First-principles data

Crystal & Symmetry & System & Functional & Volume [Å³ per atom] & lab value \\
\hline
SrGeCl$_6$ & Fm$\bar{3}$m, cubic & - & HSE06 hybrid DFT & 35 & - \\
CdSnTe$_2$ & P4/mmm, tetragonal & - & LAK & 32 & - \\
Mg$_2$Pb$_3$S$_3$Se$_2$ & Imm2, orthorhombic & +1% biaxial strain parallel to (001) & r2SCAN meta-GGA & 25 & - \\
CoCu11 & C2/m & +1.5% biaxial strain in the (010) plane & r2SCAN meta-GGA & 12 & - \\
K3Ag3As2 & R-3m & - & DFT (PBEsol) & 27 & volume 27.64 Å³/atom (diffraction) \\
CoAg$_6$Cu$_5$ & Immm, orthorhombic & - & EAM (force field) & 15 & - \\
CsFeI$_3$ & P6$_3$/mmc, hexagonal & ferromagnetic & r2SCAN meta-GGA & 40 & - \\
YAgSn & P63mc & - & r2SCAN meta-GGA & 24 & - \\